{"formula": "Co", "case": "film with its surfaces parallel to the (111) planes, approximately 8 Å thick", "xc": "AM05", "electronic DOS in a window of about ±0.2 eV centered on the Fermi energy [states/eV per atom]": 0.790, "spin polarisation of the electronic states near the Fermi level [%]": -60.67, "max. atomic spin moment m_s [μB]": 1.687}
{"formula": "NiRu3Si8", "sg": "Pm-3m", "xc": "PET-OMat-S (machine-learned potential)", "Voigt–Reuss–Hill shear modulus [GPa]": 50.69, "Young's modulus (Voigt–Reuss–Hill average) [GPa]": 137.6, "highest Gamma-point phonon wavenumber of the calculated cell [cm^-1]": 364.1, "E_mix (ref. NiSi2 and RuSi2, both Fm-3m) [meV per atom]": -19.09}
{"formula": "ordered In0.75Ga0.25Se", "sg": "No. 6", "xc": "r2SCAN+D3(BJ)", "remark": "doubtful: it includes the strain energy of another functional's geometry", "heat of formation [eV/atom]": -0.66}
{"formula": "ordered Cd0.5Hg0.5Te", "sg": "No. 8", "case": "V_Te^{×} (site 6 of 6), 36-atom supercell, referenced to the pure elements", "xc": "PBE+D3(BJ)", "remark": "doubtful: it includes the strain energy of another functional's geometry", "defect formation energy [eV]": 1.58}
{"formula": "B20 CoSi", "sg": "P213", "case": "Zn substituting for Si, 1 in 16", "xc": "PBEsol", "remark": "doubtful: the moment doesn't fit the electron count, so bands are partly filled on this k-mesh", "net spin magnetisation per cell [μB]": 1.378, "max. atomic spin moment m_s [μB]": 0.134}
{"formula": "TeO2", "sg": "No. 96", "case": "(001) facet, 9.3 Å slab", "xc": "PBE+D3", "theoretical E_g^dir [eV]": 2.666, "measured": "bulk TeO2 (alpha-TeO2 (paratellurite), P41212): smallest direct gap 3.79 eV (powder, diffuse reflectance spectroscopy)"}
{"formula": "indium scandium aluminum oxide (In2ScAlO6)", "sg": "No. 187", "case": "Cl_O (next to 1 Al), 1 out of 18", "xc": "LDA", "remark": "doubtful: it includes the strain energy of another functional's geometry", "substitution energy [eV]": 4.56}
{"formula": "sinoite (Si2N2O)", "case": "(010) facet, 11.1 Å slab", "xc": "PBE", "ionisation energy [eV]": 6.57}
{"formula": "ordered Ga0.8Al0.2P", "sg": "No. 44", "case": "(100) facet, 5.8 Å slab", "xc": "HSE06@PBE", "electron affinity (EA) [eV]": 4.80}
{"formula": "B2 FeTi", "case": "V_Ti^{×}, Ti-rich case, periodic cell with 32 atoms", "xc": "r2SCAN", "remark": "doubtful: it includes the strain energy of another functional's geometry", "defect formation energy [eV]": 4.14}
{"formula": "chalcopyrite MgSiN2", "xc": "HSE06@PBE", "theoretical E_g^dir [eV]": 4.976, "measured": "MgSiN2 (Pna21): smallest direct gap 6.35 eV (film, optical transmittance)"}
{"formula": "orthorhombic CsPbBr3", "case": "(010) facet, 9.1 Å slab", "xc": "SevenNet-0+D3(BJ) (machine-learned potential)", "surface energy σ [J/m²]": 0.25}
{"formula": "InGaAlAs3", "sg": "P3m1", "xc": "PBEsol", "θ_D^el [K]": 304.3}
{"formula": "titanium tantalum carbide (TiTaC2)", "sg": "No. 166", "case": "(10-10) facet, 4.5 Å slab", "xc": "PBEsol", "electronic DOS in a window of about ±0.2 eV centered on the Fermi energy [states/eV per atom]": 0.714}
{"formula": "In2BAs3", "sg": "Imm2", "xc": "PBEsol", "heat of formation [eV/atom]": 0.03}
{"formula": "α-PbO2-type SnO2", "sg": "No. 60", "case": "(001) facet, 7.9 Å slab", "xc": "HSE06@PBE", "theoretical E_g^dir [eV]": 2.113, "measured": "SnO2 (Pbcn): band gap 3.74 eV (film, optical transmission)"}
{"formula": "cadmium zinc telluride (CdZn2Te3)", "sg": "No. 156", "case": "(11-20) facet, 4.5 Å slab", "xc": "PBEsol", "electron affinity (EA) [eV]": 3.10}
{"formula": "ordered Na1.5Li1.5Bi", "sg": "No. 187", "case": "Sb_Bi (next to 2 Li and 9 Na), 1 out of 6", "xc": "HSE06@PBE", "theoretical width of the largest electronic gap close to E_F [eV]": 0.754, "theoretical E_gap (HOMO-LUMO) [eV]": 0.754}
{"formula": "Pb2SnSTe2", "sg": "Cm", "xc": "PET-OMat-S (machine-learned potential)", "heat of formation [eV/atom]": -0.39}
{"formula": "elpasolite Rb2KGaF6", "sg": "No. 225", "case": "Tl_K, 1 out of 4", "xc": "LDA", "remark": "doubtful: it includes the strain energy of another functional's geometry", "substitution energy [eV]": 2.97}
{"formula": "ordered Sc3Ta0.5Nb0.5O7", "sg": "No. 5", "xc": "PBE", "remark": "doubtful: the cell and its end members may not have kept one structure", "E_mix (ref. Sc3TaO7 and Sc3NbO7, both C2221) [meV per atom]": -0.130}
{"formula": "yttrium scandium aluminum nitride (YSc2AlN4)", "sg": "No. 160", "case": "V_Y^{×}, 32-atom supercell, referenced to the pure elements", "xc": "SevenNet-0+D3(BJ) (machine-learned potential)", "defect formation energy [eV]": 6.83}
{"formula": "TiSi2-type TiGe2", "case": "(100) facet, 6.3 Å slab", "xc": "PW91", "electronic DOS in a window of about ±0.2 eV centered on the Fermi energy [states/eV per atom]": 0.909}
{"formula": "stishovite (SiO2)", "case": "(001) facet, 5.4 Å slab", "xc": "BKS (force field)", "surface energy σ [J/m²]": 2.86, "measured": "SiO2 (amorphous): mean surface energy 0.259 J/m² (296 K, heat of solution)"}
{"formula": "ordered ZnSn0.5Ge0.5O3", "sg": "No. 146", "xc": "PBE", "longitudinal wave speed c_L in a polycrystal [km s⁻¹]": 5.544, "polycrystalline transverse sound velocity [km s⁻¹]": 2.446, "θ_D^el [K]": 368.1}
{"formula": "Ir3RuRh6Ni2Al12", "sg": "Fmm2", "xc": "r2SCAN", "heat of formation [eV/atom]": -1.02}
{"formula": "indium gallium oxide (InGaO3)", "sg": "No. 148", "case": "H_i^{×}, 40-atom supercell, referenced to the pure elements", "xc": "PBE", "defect formation energy [eV]": 0.85}
{"formula": "Bi2TeI", "sg": "No. 166", "case": "Cl_Te, Cl doping level: 12.5%", "xc": "PBE+D3(BJ)", "remark": "doubtful: the moment doesn't fit the electron count, so bands are partly filled on this k-mesh", "net spin magnetisation per cell [μB]": 0.554, "max. atomic spin moment m_s [μB]": 0.043}
{"formula": "Ga2AlAs2Sb", "sg": "No. 156", "xc": "MACE-MPA-0 (machine-learned potential)", "heat of formation [eV/atom]": -0.29}
{"formula": "AlTaO4", "sg": "C2/m", "xc": "r2SCAN", "lattice constant a [Å]": 12.14, "b lattice parameter [Å]": 3.781, "unit cell dimension c [Å]": 6.463, "measured": "a = 12.135, b = 3.776, c = 6.449 Å (database entry for the structure in Z. Anorg. Allg. Chem. 596, on the paper's own axes)"}
{"formula": "ordered Cd0.6Zn0.4S0.4Se0.6", "sg": "No. 8", "xc": "PBE", "minimum interatomic distance [Å]": 2.361}
{"formula": "Ti-Co-Al compound TiCo2Al2", "sg": "No. 107", "case": "(110) facet, 7.9 Å slab", "xc": "revPBE", "electronic DOS in a window of about ±0.2 eV centered on the Fermi energy [states/eV per atom]": 0.852}